Simulation summary

[r²SCAN] C14 Mn2Ti (remark: doubtful): volume = 13 Å³/atom [lab value: volume = 13.27 Å³/atom (diffraction)]